hexagonal AgNb₃S₆ [P6₃/mcm] by DFT-r2SCAN => plasma frequency 2.49 eV, rms Fermi velocity 2.87 ×10⁵ m/s, resistivity times mean free path 23.8 ×10⁻¹⁶ Ω m², lowest plasma frequency 0.92 eV, highest plasma frequency 2.98 eV, resistivity times mean free path along best axis 16.8 ×10⁻¹⁶ Ω m²
trigonal KPt(PO₄)₂ [P3̄] by DFT-r2SCAN => plasma frequency 0.76 eV, rms Fermi velocity 1.05 ×10⁵ m/s, resistivity times mean free path 127 ×10⁻¹⁶ Ω m², lowest plasma frequency 0.27 eV, highest plasma frequency 0.91 eV, resistivity times mean free path along best axis 94.4 ×10⁻¹⁶ Ω m²
tetragonal Ta₂Nb [I4/mmm] by DFT-r2SCAN => plasma frequency 8.13 eV, rms Fermi velocity 5.97 ×10⁵ m/s, resistivity times mean free path 4.69 ×10⁻¹⁶ Ω m², lowest plasma frequency 7.40 eV, highest plasma frequency 8.48 eV, resistivity times mean free path along best axis 4.28 ×10⁻¹⁶ Ω m²
cubic AgTi₂S₄ [Fd3̄m] by DFT-r2SCAN => plasma frequency 1.78 eV, rms Fermi velocity 2.54 ×10⁵ m/s, resistivity times mean free path 40.7 ×10⁻¹⁶ Ω m², spin polarisation of current 70 %
orthorhombic ScZr₂Bi [Cmcm] by DFT-r2SCAN => plasma frequency 2.59 eV, rms Fermi velocity 2.59 ×10⁵ m/s, resistivity times mean free path 20.5 ×10⁻¹⁶ Ω m², lowest plasma frequency 2.11 eV, highest plasma frequency 2.89 eV, resistivity times mean free path along best axis 16.6 ×10⁻¹⁶ Ω m²
tetragonal CeUSbN₂ [I4mm] by DFT-r2SCAN => plasma frequency 0.40 eV, rms Fermi velocity 2.00 ×10⁵ m/s, resistivity times mean free path 752 ×10⁻¹⁶ Ω m², lowest plasma frequency 0.09 eV, highest plasma frequency 0.48 eV, resistivity times mean free path along best axis 523 ×10⁻¹⁶ Ω m²
A-site-ordered perovskite NaCu₃Ru₄O₁₂ by r2SCAN+U => plasma frequency 2.68 eV, rms Fermi velocity 3.35 ×10⁵ m/s, resistivity times mean free path 23.8 ×10⁻¹⁶ Ω m², spin polarisation of current -100 %
hexagonal U₂ScB₆C₃ [P6/mmm] by DFT-r2SCAN => plasma frequency 2.14 eV, rms Fermi velocity 2.10 ×10⁵ m/s, resistivity times mean free path 25.8 ×10⁻¹⁶ Ω m², lowest plasma frequency 2.13 eV, highest plasma frequency 2.16 eV, resistivity times mean free path along best axis 23.2 ×10⁻¹⁶ Ω m²
monoclinic La₆CoPtAu₂ [P2₁/c] by DFT-r2SCAN => plasma frequency 1.80 eV, rms Fermi velocity 1.89 ×10⁵ m/s, resistivity times mean free path 30.9 ×10⁻¹⁶ Ω m², lowest plasma frequency 1.67 eV, highest plasma frequency 2.00 eV, resistivity times mean free path along best axis 26.2 ×10⁻¹⁶ Ω m²
1T-VS₂ by r2SCAN+rVV10 => plasma frequency 0.60 eV, rms Fermi velocity 1.78 ×10⁵ m/s, resistivity times mean free path 335 ×10⁻¹⁶ Ω m², lowest plasma frequency 0.30 eV, highest plasma frequency 0.70 eV, resistivity times mean free path along best axis 253 ×10⁻¹⁶ Ω m²
face-centered cubic Ru by DFT-r2SCAN => plasma frequency 10.80 eV, rms Fermi velocity 7.60 ×10⁵ m/s, resistivity times mean free path 3.49 ×10⁻¹⁶ Ω m²; vs lab value: Ru (P63/mmc): product of resistivity and mean free path = 5.06 10⁻¹⁶ Ω m² (film, by Fuchs' model, Fuchs-Sondheimer fit of resistivity against thickness)
tetragonal Hf₄ZrRh₅ [P4/mmm] by DFT-r2SCAN => plasma frequency 5.18 eV, rms Fermi velocity 4.74 ×10⁵ m/s, resistivity times mean free path 9.23 ×10⁻¹⁶ Ω m², lowest plasma frequency 2.96 eV, highest plasma frequency 5.99 eV, resistivity times mean free path along best axis 7.01 ×10⁻¹⁶ Ω m²
monoclinic Ag₂Zn₃Al [C2/m] by DFT-r2SCAN => plasma frequency 6.63 eV, rms Fermi velocity 9.85 ×10⁵ m/s, resistivity times mean free path 11.9 ×10⁻¹⁶ Ω m², lowest plasma frequency 6.06 eV, highest plasma frequency 7.03 eV, resistivity times mean free path along best axis 9.84 ×10⁻¹⁶ Ω m²
orthorhombic Pd₅CuZn₆ [Cmmm] by DFT-r2SCAN => plasma frequency 6.95 eV, rms Fermi velocity 10.8 ×10⁵ m/s, resistivity times mean free path 11.5 ×10⁻¹⁶ Ω m², lowest plasma frequency 6.04 eV, highest plasma frequency 8.46 eV, resistivity times mean free path along best axis 8.23 ×10⁻¹⁶ Ω m²
monoclinic Hf₂CuGe₂ [C2/m] by DFT-r2SCAN => plasma frequency 3.45 eV, rms Fermi velocity 4.49 ×10⁵ m/s, resistivity times mean free path 19.5 ×10⁻¹⁶ Ω m², lowest plasma frequency 3.12 eV, highest plasma frequency 3.89 eV, resistivity times mean free path along best axis 16.4 ×10⁻¹⁶ Ω m²
orthorhombic Sr₂PbGe₂ [Cmmm] by DFT-r2SCAN => plasma frequency 4.06 eV, rms Fermi velocity 7.38 ×10⁵ m/s, resistivity times mean free path 24.3 ×10⁻¹⁶ Ω m², lowest plasma frequency 3.74 eV, highest plasma frequency 4.60 eV, resistivity times mean free path along best axis 20.4 ×10⁻¹⁶ Ω m²
orthorhombic Sr₆ZnIn₅ [Cmmm] by DFT-r2SCAN => plasma frequency 4.57 eV, rms Fermi velocity 6.95 ×10⁵ m/s, resistivity times mean free path 17.6 ×10⁻¹⁶ Ω m², lowest plasma frequency 3.76 eV, highest plasma frequency 4.93 eV, resistivity times mean free path along best axis 15.2 ×10⁻¹⁶ Ω m²
orthorhombic Ag₂AlS₃ [Imm2] by DFT-r2SCAN => plasma frequency 1.71 eV, rms Fermi velocity 2.26 ×10⁵ m/s, resistivity times mean free path 40.3 ×10⁻¹⁶ Ω m², lowest plasma frequency 1.18 eV, highest plasma frequency 2.33 eV, resistivity times mean free path along best axis 21.5 ×10⁻¹⁶ Ω m²
Sr2Au3Zn4Bi [P-4m2] by DFT-r2SCAN => plasma frequency 3.93 eV, rms Fermi velocity 6.01 ×10⁵ m/s, resistivity times mean free path 22.1 ×10⁻¹⁶ Ω m², lowest plasma frequency 1.63 eV, highest plasma frequency 4.68 eV, resistivity times mean free path along best axis 15.9 ×10⁻¹⁶ Ω m²
orthorhombic Pd₆TeSe [Amm2] by DFT-r2SCAN => plasma frequency 3.81 eV, rms Fermi velocity 4.56 ×10⁵ m/s, resistivity times mean free path 16.1 ×10⁻¹⁶ Ω m², lowest plasma frequency 2.97 eV, highest plasma frequency 4.66 eV, resistivity times mean free path along best axis 11.4 ×10⁻¹⁶ Ω m²
hexagonal Ti₂Pt₂GaAl [P6̄m2] by DFT-r2SCAN => plasma frequency 3.45 eV, rms Fermi velocity 4.17 ×10⁵ m/s, resistivity times mean free path 18.4 ×10⁻¹⁶ Ω m², lowest plasma frequency 3.06 eV, highest plasma frequency 3.63 eV, resistivity times mean free path along best axis 17.2 ×10⁻¹⁶ Ω m²
cubic Y₂Rh₆BC [Fm3̄m] by DFT-r2SCAN => plasma frequency 2.92 eV, rms Fermi velocity 2.64 ×10⁵ m/s, resistivity times mean free path 17.1 ×10⁻¹⁶ Ω m²
cubic RuCuZn₂ [Fm3̄m] by DFT-r2SCAN => plasma frequency 5.13 eV, rms Fermi velocity 7.20 ×10⁵ m/s, resistivity times mean free path 13.6 ×10⁻¹⁶ Ω m²
tetragonal Nb₃Co₅B₂ [P4/mbm] by DFT-r2SCAN => plasma frequency 2.29 eV, rms Fermi velocity 2.02 ×10⁵ m/s, resistivity times mean free path 22.6 ×10⁻¹⁶ Ω m², lowest plasma frequency 1.89 eV, highest plasma frequency 2.93 eV, resistivity times mean free path along best axis 14.9 ×10⁻¹⁶ Ω m²
trigonal VRuGe [P3̄m1] by DFT-r2SCAN => plasma frequency 3.63 eV, rms Fermi velocity 3.26 ×10⁵ m/s, resistivity times mean free path 13.3 ×10⁻¹⁶ Ω m², lowest plasma frequency 3.54 eV, highest plasma frequency 3.68 eV, resistivity times mean free path along best axis 13.0 ×10⁻¹⁶ Ω m²
orthorhombic Lu₂AlSi₂ [Immm] by DFT-r2SCAN => plasma frequency 4.47 eV, rms Fermi velocity 5.68 ×10⁵ m/s, resistivity times mean free path 15.3 ×10⁻¹⁶ Ω m², lowest plasma frequency 3.35 eV, highest plasma frequency 5.64 eV, resistivity times mean free path along best axis 10.1 ×10⁻¹⁶ Ω m²
trigonal Ag₂Zn [P3̄m1] by DFT-r2SCAN => plasma frequency 9.19 eV, rms Fermi velocity 13.9 ×10⁵ m/s, resistivity times mean free path 8.27 ×10⁻¹⁶ Ω m², lowest plasma frequency 8.74 eV, highest plasma frequency 9.41 eV, resistivity times mean free path along best axis 8.07 ×10⁻¹⁶ Ω m²
orthorhombic AuAsTe [Ima2] by r2SCAN+rVV10 => plasma frequency 4.19 eV, rms Fermi velocity 7.52 ×10⁵ m/s, resistivity times mean free path 22.5 ×10⁻¹⁶ Ω m², lowest plasma frequency 2.38 eV, highest plasma frequency 4.93 eV, resistivity times mean free path along best axis 16.9 ×10⁻¹⁶ Ω m²
orthorhombic Nd₃Ag₄Sn₄ [Immm] by DFT-r2SCAN => plasma frequency 2.90 eV, rms Fermi velocity 6.29 ×10⁵ m/s, resistivity times mean free path 38.9 ×10⁻¹⁶ Ω m², lowest plasma frequency 2.15 eV, highest plasma frequency 3.59 eV, resistivity times mean free path along best axis 27.4 ×10⁻¹⁶ Ω m²
Sr4MgNb3O12 [Im-3m] by DFT-r2SCAN => plasma frequency 2.16 eV, rms Fermi velocity 2.90 ×10⁵ m/s, resistivity times mean free path 31.4 ×10⁻¹⁶ Ω m²
RuV4S8 [P63/mmc] by DFT-r2SCAN => plasma frequency 1.21 eV, rms Fermi velocity 1.98 ×10⁵ m/s, resistivity times mean free path 71.1 ×10⁻¹⁶ Ω m², lowest plasma frequency 0.93 eV, highest plasma frequency 1.63 eV, resistivity times mean free path along best axis 45.8 ×10⁻¹⁶ Ω m²
hexagonal Zr₃FeGa₃Ge₂ [P6̄2m] by DFT-r2SCAN => plasma frequency 2.43 eV, rms Fermi velocity 2.62 ×10⁵ m/s, resistivity times mean free path 23.8 ×10⁻¹⁶ Ω m², lowest plasma frequency 2.27 eV, highest plasma frequency 2.50 eV, resistivity times mean free path along best axis 22.8 ×10⁻¹⁶ Ω m²